Simulation summary

ThMg in P4/nmm, (1 0 3) surface plane | PBEsol | γ_surf: 1.06 J/m2
CuGePS in R3m | HSE06+D3 | volume per atom: 18.2 Å^3/atom
MgHgO2 in R-3m | r2SCANh, of the electrons alone, at long wavelengths | optical birefringence: 0.226 | index of refraction: 2.138
Sb2Se2S in Pnma | DD-RSH-CAM with spin-orbit coupling | calculated E_gap: 1.27 eV [observed: Sb2Se2S (alloy, Pnma): band gap 1.25 eV (nanostructure, optical absorption)]
Y3MnCo8 in R3m | r²SCAN | heat of formation: -0.10 eV/atom
Cd2Zn2Te3Se in C2 | r2SCAN+rVV10 | volume per atom: 29.6 Å^3/atom
Ra2Mn2Sb2O in P6_3/mmc | r2SCAN+rVV10 | magnetic moment per atom: 0.00 μ_B/atom
AgZn2GaSe4 in I-42m, temperature: 300, mass of: Ag, mass: 65.4 | Boltzmann equation in the hybrid HSE06, with Ag's mass set to 65.4 | average κ_L at 300 K (HSE06 BTE, one element's mass modified): 4.70 W/mK | largest principal value of the HSE06 BTE lattice thermal conductivity tensor at 300 K after mass substitution on one element: 4.72 W/mK | lowest directional κ_L at 300 K from the HSE06 phonon Boltzmann transport equation with one element's mass modified: 4.68 W/mK | lattice thermal conductivity anisotropy ratio κ_max/κ_min at 300 K (BTE, HSE06, one element's mass changed): 1.01 | average isotopically pure lattice thermal conductivity at 300 K (BTE, HSE06, atomic mass of one element changed): 4.76 W/mK | mean frequency-normalised phonon broadening at 300 K from HSE06 Boltzmann transport with one element's atomic mass artificially changed: 1.66 %
AgZn2InS4 in I-42m | strained cells' levels (r2SCAN, without spin-orbit coupling) | conduction-band deformation potential: 5.2 eV
NaBa2O in Cmme, (0 0 1) surface plane | r²SCAN | work function: 2.63 eV
NaMg4Ga in Pmma, (012) surface | r²SCAN | γ_surf: 0.60 J/m2
Nd3N2 in P-3m1 | r²SCAN (remark: 4f moments left out) | magnetic moment per atom: 0.09 μ_B/atom